Calculated properties

According to DFT-HSE06, monoclinic Mg6TeSe5 (C2/m) has a calculated bandgap of 2.2 eV.

According to DFT-HSE06, pyrite-type GeN2(001) surface (Pa-3) (film 9.4 angstroms in thickness) has a calculated bandgap of 2.4 eV.

According to DFT-HSE06, a film with its surfaces parallel to the (110) planes of HfZr2Ag (thickness ≈ 9 Å, Nb substituted for the outermost Zr) has a calculated bandgap of 0.0 eV.

At the sX-LDA level, tetragonal Y2AuSi2 (P4/mbm) shows a calculated bandgap of 0.0 eV.

At the HSEsol level, rhombohedral Os4SiGe3 (R3) shows a calculated bandgap of 1.0 eV.

According to HISS, rhombohedral InAl4AsSb4 (R3m) has a calculated bandgap of 0.8 eV.

According to DFT-HSE06, orthorhombic Zr2CoSi (Pmc2_1) has a calculated bandgap of 0.0 eV.

At the r2SCAN+SOC level, tetragonal ZrIn2Ga(100) surface (I4/mmm) (film 8.2 angstroms in thickness) shows a calculated bandgap of 0.0 eV.

According to DFT-PBEsol, tetragonal Y5CuGa4(101) surface (P4/mmm) (film 13.7 angstroms in thickness) has a calculated bandgap of 0.0 eV.

At the DFT-HSE06 level, orthorhombic Ba2IrPdIn4(010) surface (Amm2) (film 9.0 angstroms in thickness) shows a calculated bandgap of 0.0 eV.

At the DFT-r2SCAN level, tetragonal Mn4AlZn3 (I4/mmm) shows a calculated bandgap of 0.0 eV.

At the DFT-HSE06 level, hexagonal LaPt2Ga (P6_3/mmc) shows a calculated bandgap of 0.0 eV.

According to DFT-HSE06, orthorhombic LaRhGe2(001) surface (Cmcm) (film 8.7 angstroms in thickness) has a calculated bandgap of 0.0 eV.

As measured, bulk Nb2Se3 (P21/m) has a band gap of 0 eV (a metal, no gap). At the optB88-vdW level, an atomically thin sheet of trigonal Nb2Se3 (P3m1) (1-layer) shows a calculated bandgap of 0.0 eV.

According to DFT-HSE06, cubic NbNiSn(110) surface (F-43m) (film 12.6 angstroms in thickness) has a calculated bandgap of 0.0 eV.

According to HSE06+D3, an atomically thin sheet of monoclinic WMoS3Te (Pm) (1-layer) has a calculated bandgap of 2.0 eV.